## TaVN₂ (P6̄)
GGA-PBE results
N(E) within ~0.4 eV of E_F: 0.235 states/eV per atom

## SnGe (C2/m), Si substituting for Ge, under +4.5% of biaxial strain in the (010) plane, 10% Si
GGA-PBEsol results
N(E) within ~0.4 eV of E_F: 0.419 states/eV per atom

## Hf₅ZrCN₅ (P1)
GGA-PBE results
N(E) within ~0.4 eV of E_F: 0.287 states/eV per atom

## Ga3AlN2As2 (P3m1), Mg substituting for Al, 1 in 4
AM05 results
N(E) within ~0.4 eV of E_F: 0.162 states/eV per atom

## ordered Hf₀.₂₅Ti₀.₇₅Si (Pm), Ta on the Hf site, substituted fraction x = 1/4
AM05 results
N(E) within ~0.4 eV of E_F: 0.378 states/eV per atom

## Y₃Si₂F (P4̄m2), neutral F vacancy, supercell of 24 atoms
GGA-PBE results
N(E) within ~0.4 eV of E_F: 0.701 states/eV per atom

## HfTiTe₂Se₂, 2D sheet
GGA-PBE results
N(E) within ~0.4 eV of E_F: 0.326 states/eV per atom
alloy formation energy referenced to the corresponding HfTiSe₄ and HfTiTe₄ sheets: 15.84 meV atom⁻¹

## ilmenite silver bismuthate
PW91 results
remark: doubtful
N(E) within ~0.4 eV of E_F: 0.375 states/eV per atom

## GeFe2O4 (I41/amd)
LDA results
N(E) within ~0.4 eV of E_F: 0.466 states/eV per atom
spin polarization near the Fermi level: -89.78 %
largest on-site spin moment: 3.514 Bohr magnetons
experiment: GeFe2O4 (Fd-3m): ordered moment 3 μB (for Fe, give or take 0.1, in a non-coplanar order with six propagation vectors, by neutron diffraction, on a single crystal)

## ZrTi₂N₃ (I4/mmm), neutral Zr vacancy, supercell of 30 atoms
GGA-PBE results
N(E) within ~0.4 eV of E_F: 0.352 states/eV per atom

## ordered Si₀.₅Ge₀.₃₇₅Sn₀.₁₂₅ (P3m1), neutral Si vacancy (next to 4 Si), supercell of 32 atoms
r²SCAN results
N(E) within ~0.4 eV of E_F: 0.124 states/eV per atom

## TiW2NbSi4 (Pmm2)
optB88-vdW results
N(E) within ~0.4 eV of E_F: 0.495 states/eV per atom

## Ti₃WSi₈ (Pm)
GGA-PBE results
N(E) within ~0.4 eV of E_F: 0.423 states/eV per atom

## Pt₂SSeTe₂ (Pm), neutral Pt-on-Te antisite (site 1 of 2), supercell of 24 atoms
rev-vdW-DF2 results
N(E) within ~0.4 eV of E_F: 0.311 states/eV per atom

## honeycomb sodium iridate, neutral Na vacancy (site 3 of 3), supercell of 36 atoms
GGA-PBE results
N(E) within ~0.4 eV of E_F: 0.448 states/eV per atom
spin polarization near the Fermi level: -37.79 %
total magnetization of the cell: 6.868 Bohr magnetons
largest on-site spin moment: 0.733 Bohr magnetons

## Ca₃NbO₄ (Pm3̄m)
GGA-PBEsol results
N(E) within ~0.4 eV of E_F: 0.391 states/eV per atom

## RuNi (R-3m), Pt substituting for Ni, under -0.8% of biaxial strain in the (0001) plane ({111} on the underlying cubic axes), 12.5% Pt
GGA-PBE results
N(E) within ~0.4 eV of E_F: 1.293 states/eV per atom

## BaSr₃Hg₂Bi₄ (Cm)
PBE+D3 results
N(E) within ~0.4 eV of E_F: 0.257 states/eV per atom
Ba₂HgBi₂–Sr₂HgBi₂ mixing energy (Ibam endmembers as reference): 7.872 meV atom⁻¹

## WVS₄ (P6̄m2), Br on the S site (next to 3 V), 25% Br-doped
LDA results
remark: doubtful
N(E) within ~0.4 eV of E_F: 0.128 states/eV per atom

## ordered TiGe₀.₂₅Si₁.₇₅ (C2), Al on the Si site (site 4 of 5), 4.76% Al-doped
GGA-PBEsol results
N(E) within ~0.4 eV of E_F: 0.377 states/eV per atom

## ordered Ta₀.₅Nb₀.₅C (P6̄m2)
GGA-PBE results
N(E) within ~0.4 eV of E_F: 0.403 states/eV per atom

## HfTaSe₄ (P3̄m1)
rev-vdW-DF2 results
N(E) within ~0.4 eV of E_F: 0.360 states/eV per atom

## Zr₂Pt₃S₃Se₇ (P3m1), neutral Pt vacancy (site 1 of 3), supercell of 45 atoms
r2SCAN+D3(BJ) results
N(E) within ~0.4 eV of E_F: 0.312 states/eV per atom

## NbRe₃S₄Te₄ (R3m), neutral S-on-Re antisite, supercell of 24 atoms
GGA-PBEsol results
N(E) within ~0.4 eV of E_F: 0.394 states/eV per atom